{"compound": "kotulskite (palladium monotelluride)", "space_group": "P63/mmc", "system": "biaxial ε∥ = -0.75%, (0001) plane", "method": "PET-MAD-S 1.6 (machine-learned potential)", "volume [Å³/atom]": 22, "experiment": "unstrained PdTe (P63/mmc): volume = 21.17 Å³/atom (diffraction)"}